First-principles data

Formula; Symmetry; Case; Functional; Remark; Result; measured
Al6As2PSb3; P31m; -; PW91; doubtful: the gap is so narrow that the bands may be inverted; mh* (harmonic average over directions) 0.228 m_0; -
Ga4Al2P2As3Sb; Cm; -; SCAN; -; mh* (harmonic average over directions) 0.213 m_0; -
ZnCd2MgO4; Amm2; -; PBEsol; -; mh* (harmonic average over directions) 0.349 m_0; -
ZnMg4O5; Immm; -; PBEsol; -; "mh* (harmonic average over directions) 2.117 m_0; VRH shear modulus G 112.3 GPa; VRH-averaged elastic modulus E 274.9 GPa; ν_VRH 0.224; vL (polycrystal) 8.590 km s⁻¹"; -
gamma-gallium selenide; -; isolated sheet, 1L; r2SCAN+D3(BJ); -; mh* (harmonic average over directions) 2.926 m_0; -
Ga3In9Se6TeS5; P31m; -; PBE+D3(BJ); -; "mh* (harmonic average over directions) 0.207 m_0; enthalpy of mixing ΔH_mix from the P3m1 end members In3GaSe2S2 and In3GaSe2Te2 -0.213 meV per atom"; -
Ga4Se3S; Cm; isolated sheet, 4 layers thick; rVV10; -; mh* (harmonic average over directions) 2.014 m_0; -
Zn2CdMgSe3S; Cm; -; PBEsol; -; "mh* (harmonic average over directions) 0.313 m_0; enthalpy of mixing ΔH_mix from the Cm end members MgCdZn2Se4 and MgCdZn2S4 -6.700 meV per atom"; -
3R-tungsten disulfide; R3m; -; LDA; -; mh* (harmonic average over directions) 0.666 m_0; WS2 (single-layer 2H, P63/mmc): hole mass 0.45 m_e (monolayer, doped, 85 K, ARPES)
MgZnSi2O6; R3; -; PBEsol; doubtful; mh* (harmonic average over directions) 2.393 m_0; -
CsRbNa2H4O4; Cm; -; PBE+D4; doubtful; mh* (harmonic average over directions) 1.801 m_0; -
AgLi3F4; Im-3m; -; revPBE+D3(BJ); doubtful; mh* (harmonic average over directions) 1.228 m_0; -
In6Al5GaS6Se6; P31m; -; PBE+D3(BJ); -; "mh* (harmonic average over directions) 0.349 m_0; enthalpy of mixing ΔH_mix from the P3m1 end members InGaSSe and InAlSSe 1.881 meV per atom"; -
Mn2SrBaO6; P-6m2; -; PBE; "not the ground state; doubtful"; mh* (harmonic average over directions) 2.737 m_0; -
Au2RbCs5Ge8; Pm; -; LDA; doubtful; mh* (harmonic average over directions) 0.446 m_0; -
Co2AgNaO4; P-1; -; revPBE; doubtful; mh* (harmonic average over directions) 4.535 m_0; -